{"compound": "Cd4AsPBr2", "space_group": "I-42m", "method": "r2SCAN+rVV10", "V/N [Å3/atom]": 29.5}
{"compound": "Y2HfSi", "space_group": "I4/mmm", "method": "r²SCAN", "calculated bandgap energy [eV]": 0.00}
{"compound": "FeTiSnO6", "space_group": "P-421m", "method": "r2SCAN+U+rVV10", "mass density [g/cm³]": 5.42, "E_hull (compound itself excluded from the hull) [meV/atom]": 74}
{"compound": "Y2MgZrO6", "space_group": "R3", "method": "r²SCAN", "K_0 [GPa]": 152}
{"compound": "zircon-type HoVO4", "method": "r²SCAN", "enthalpy of formation [eV/atom]": -3.32}
{"compound": "KGe2N3", "space_group": "Cmc21", "method": "HSE", "calculated minimum vertical gap between the valence and conduction bands [eV]": 3.25, "calculated band gap in the presence of spin-orbit coupling [eV]": 3.25}
{"compound": "SrO", "space_group": "I-43d", "experiment": "SrO (Fm-3m): volume = 17.18 Å³/atom (diffraction)", "method": "r²SCAN", "V/N [Å3/atom]": 20.8}
{"compound": "CaBiFeO4", "space_group": "Pca21", "method": "r2SCAN+U", "V/N [Å3/atom]": 13.8}
{"compound": "ScRhTiO6", "space_group": "P312", "method": "r2SCAN+U", "V/N [Å3/atom]": 11.1}
{"compound": "In2Ge2Te", "space_group": "I41/amd", "method": "HSE06 with spin-orbit coupling", "HSE06+SOC band gap [eV]": 0.00, "E_inv (HSE06, negative for inverted bands) [eV]": -1.08}
{"compound": "Bi3GaSe6", "space_group": "Pnma", "method": "r2SCAN+rVV10", "enthalpy of formation [eV/atom]": -0.48}
{"compound": "BaTa3GaN", "space_group": "P21", "method": "r²SCAN", "V/N [Å3/atom]": 22.0}
{"compound": "KSr3AlTiRu2O12", "space_group": "Fd-3m", "method": "r²SCAN", "magnetic moment [Bohr magnetons per atom]": 0.00}
{"compound": "UOs3B", "space_group": "Pm-3m", "system": "(310) surface", "method": "GGA-PBEsol", "surface energy γ [J/m^2]": 2.40}
{"compound": "ZrMnP2S", "space_group": "P21/m", "method": "r2SCAN+rVV10", "mass density [g/cm³]": 5.00, "E_hull (compound itself excluded from the hull) [meV/atom]": 52, "E_coh per atom [eV/atom]": 5.01, "DOS at the Fermi level [per eV per atom]": 0.24}
{"compound": "LiFeAlH6", "space_group": "R3", "method": "r²SCAN", "H2 release energy [eV per molecule]": 0.26, "first-stage gravimetric H2 release capacity [%]": 4.73}
{"compound": "TiNb2O7", "space_group": "C2/c", "system": "without spin polarization", "experiment": "TiNb2O7 (monoclinic, C2/m): density = 4.34 g/cm³", "method": "r2SCAN+rVV10", "mass density [g/cm³]": 5.05, "E_coh per atom [eV/atom]": 6.89}
{"compound": "zinc-blende GeSi", "space_group": "F-43m", "method": "r²SCAN", "modulus of rigidity [GPa]": 64, "E-modulus [GPa]": 153}
{"compound": "Fe4Ir", "space_group": "I4/mmm", "method": "r²SCAN", "mass density [g/cm³]": 11.05, "E_hull (compound itself excluded from the hull) [meV/atom]": 20, "E_coh per atom [eV/atom]": 5.28, "DOS at the Fermi level [per eV per atom]": 0.41}
{"compound": "RuIrO5", "space_group": "P-1", "method": "r2SCAN+rVV10", "magnetic moment [Bohr magnetons per atom]": 0.00}
{"compound": "BaCaNi3Ge2", "space_group": "Pmma", "method": "r²SCAN", "magnetic moment [Bohr magnetons per atom]": 0.00}
{"compound": "Fe8Al (3-1-21)", "space_group": "R-3", "method": "r²SCAN", "electron work function [eV]": 3.99}
{"compound": "cubic perovskite BaBiO3", "experiment": "BaBiO3 (C2/m): bulk modulus = 157 GPa (high-pressure X-ray diffraction)", "method": "r²SCAN", "K_0 [GPa]": 122}
{"compound": "Nb6Mn6BeSi3As2", "space_group": "P3", "method": "r²SCAN", "K_0 [GPa]": 154}
{"compound": "Ba3P2F4", "space_group": "C2221", "method": "r²SCAN", "mass density [g/cm³]": 4.34, "E_hull (compound itself excluded from the hull) [meV/atom]": 21, "E_coh per atom [eV/atom]": 4.92}
{"compound": "CuFeIn2O5", "space_group": "P-6m2", "method": "r2SCAN+U+rVV10", "mass density [g/cm³]": 6.29, "E_hull (compound itself excluded from the hull) [meV/atom]": 15}
{"compound": "NiGaO3", "space_group": "Ibca", "method": "r2SCAN+U", "enthalpy of formation [eV/atom]": -1.51}
{"compound": "Li13Mn4(PO4)3P4", "space_group": "I-42m", "method": "HSE", "calculated minimum vertical gap between the valence and conduction bands [eV]": 2.46, "mass density [g/cm³]": 2.70, "E_hull (compound itself excluded from the hull) [meV/atom]": 45}
{"compound": "Rb2SiP2", "space_group": "Ibam", "system": "(110) surface", "method": "r²SCAN", "surface energy γ [J/m^2]": 0.21}
{"compound": "YScMnNiIr", "space_group": "Pnma", "method": "r²SCAN", "enthalpy of formation [eV/atom]": -0.59}
{"compound": "LuSbO4", "space_group": "C2/m", "system": "without spin polarization", "method": "r²SCAN", "mass density [g/cm³]": 8.00, "E_coh per atom [eV/atom]": 5.59}
{"compound": "La2NI3", "space_group": "P-1", "method": "G0W0 with the Bethe-Salpeter equation (from r2SCAN)", "calculated optical band gap (G0W0-BSE) [eV]": 3.97, "G0W0-BSE energy of the first direct exciton [eV]": 3.99, "calculated binding energy of the exciton associated with the optical gap [eV]": 0.49}